Computed values

compound & space group & system & method & remark & result & experimental value \\
\hline
W3MoO12 & Pmm2 & - & WC & - & volume 13.9 Å3/atom & - \\
B6P5As & Cm & - & GFN1-xTB (tight binding) & without LO-TO splitting & highest Γ-point phonon frequency 774 cm-1 & - \\
Pb4Sb2S5Te2 & R-3m & under uniaxial strain of -1.6% in the [1-100] direction & vdW-DF-cx & doubtful: the gap is so narrow that the bands may be inverted & electron band mass 0.10 m_e & - \\
Ca2CuFeO4 & P4/mmm & - & SevenNet-l3i5 (machine-learned potential) & - & incompressibility 114 GPa & - \\
WMoS2Se2 & P3m1 & (0001) plane strained biaxially by +2.4%, remaining dimensions unchanged & rev-vdW-DF2 & - & elastic strain energy 16.64 meV per atom; average in-plane normal stress (+ tensile, − compressive) 5.458 GPa & - \\
ZrMoN2 & P-6m2 & (0001) plane strained biaxially by +1%, remaining dimensions unchanged & vdW-DF-cx & without LO-TO splitting & highest Γ-point phonon frequency 587 cm-1 & - \\
BaSr2Sn3O6 & C2 & biaxially strained by -1.2% in the (001) plane & DFT-r2SCAN & - & theoretical lowest direct band-gap energy E_dir 0.405 eV & - \\
HfSiO4 & F-43m & - & DFT-PBEsol & - & lowest zone-center optical phonon frequency (negative if imaginary) 54.30 cm-1; ⟨ε∞⟩ 2.243; mean long-wavelength refractive index 1.498; birefringence n∥ − n⊥ relative to the optic axis 0.000 & HfSiO4 (phase not stated): electronic permittivity 3.8 \\
orthorhombic tridymite (SiO2) & C2221 & -0.8% uniaxial strain along [100] & BKS (force field) & - & volume 14.7 Å3/atom & unstrained SiO2 (C2221): volume 15.08 Å³/atom (diffraction) \\
Bi4S3Te3 & R3m & -2% uniaxial strain along [1-100] & PET-MAD-S 1.6+D3(BJ) (machine-learned potential) & - & volume 29.8 Å3/atom & - \\
L10 AuCu & P4/mmm & - & PET-OMat-S (machine-learned potential) & - & lowest zone-center optical phonon frequency (negative if imaginary) 147.1 cm-1 & - \\
SnHg2Se2Te & P3m1 & - & DFT (LDA) & - & electronic DOS in a window of about ±0.2 eV centered on the Fermi energy 0.242 states/eV per atom & - \\
λ-NdBO3 & - & at 3 gigapascals & DFT-r2SCAN & - & highest spin magnetic moment among all atomic sites 2.908 Bohr magnetons & - \\
K2NiF4-type Sr2SnO4 & I4/mmm & biaxially strained by -0.8% in the (110) plane & rigid-ion Morse (force field) & - & volume 14.9 Å3/atom & - \\
La2FeCoSi2 & P-4m2 & biaxially strained by -0.75% in the (001) plane & DFT-PBEsol & doubtful: the average over energy may be far from the value at the Fermi level itself, and can even change the other way & electronic DOS in a window of about ±0.2 eV centered on the Fermi energy 0.481 states/eV per atom & - \\
Zn2Cu & Fd-3m & - & RPBE & - & theoretical band gap 0.00 eV & - \\